Calculated properties

Calculations on EuY4S5 in R-3m with r2SCAN yield a magnetic moment per atom of 0.00 μB/atom.
With r²SCAN+rVV10, we obtain for trigonal RbCaNpBr6 in P-31c a magnetic moment per atom of 0.44 μB/atom.
As measured, MnNiRuSn (alloy, L2_1-type with Ni/Ru disorder on 4c/4d, Fm-3m) has a saturation moment per atom of 0.4425 μB (3 K, SQUID magnetisation). With r2SCAN, we obtain for MnNiRuSn in F-43m a magnetic moment per atom of 1.25 μB/atom.
With r²SCAN+U, we obtain for monoclinic Rb2Ni2PoO6 in C2/m a magnetic moment per atom of 0.00 μB/atom.
With r²SCAN+U+rVV10, we obtain for triclinic EuCr2F12 in P-1 a magnetic moment per atom of 0.60 μB/atom.
With r²SCAN+rVV10, we obtain for rhombohedral Y3In3PaSe8 in R-3m a magnetic moment per atom of 0.00 μB/atom.
Calculations on tetragonal La2CoPdC in P4/mmm with r2SCAN yield a magnetic moment per atom of 0.00 μB/atom.
With r2SCAN, we obtain for trigonal TlGd(SeO4)2 in P-3m1 a magnetic moment per atom of 0.58 μB/atom.